DFT results

## Al4SiC4 (P63mc), +1.5% biaxial strain in the (0001) plane
r2SCAN results
atomic volume: 11.5 A^3/atom
experimental value: unstrained Al4SiC4 (P63mc): volume 11.20 Å³/atom (298 K, diffraction)

## Sc2CH2 (P-3m1), -0.5% biaxial strain in the (0001) plane
HSE06 results
density of states N(E) averaged over approximately EF ± 0.2 eV: 0.078 states/eV per atom
elastic strain energy: 0.506 meV atom⁻¹
average in-plane stress (tensile positive): -1.529 GPa

## Pb2AlNbO6 (Fm-3m)
MACE-MPA-0 (machine-learned potential) results
polycrystalline shear modulus in the Voigt-Reuss-Hill approximation: 76.64 GPa
Hill Young's modulus EH: 198.2 GPa
elastic constant C11: 239.2 GPa
elastic constant C12: 120.3 GPa
elastic constant C44: 90.87 GPa
Poisson's ratio νH in the Hill approximation: 0.293

## BaSrNCl (R3m)
DD-PBE0 results
theoretical direct gap Eg,dir: 2.867 eV

## monoclinic InPS₂Se₂ (C2)
PET-OMat-S+D3(BJ) (machine-learned potential) results
atomic volume: 25.4 A^3/atom

## monoclinic VP₂ (C2/m)
PBEsol results
atomic volume: 13.3 A^3/atom

## ZnAl2SiP4 (I-42m), on the lattice of ZnGa2SiP4
B3LYP+SOC results
remark: without LO-TO splitting
highest Γ-point phonon frequency: 464 cm⁻¹

## trigonal CaSbAsO₆ (P312)
PBEsol results
hole eff. mass (directional harmonic avg.): 3.447 mₑ
polycrystalline shear modulus in the Voigt-Reuss-Hill approximation: 58.71 GPa
Hill Young's modulus EH: 150.2 GPa
elastic constant C11: 270.1 GPa
elastic constant C12: 119.2 GPa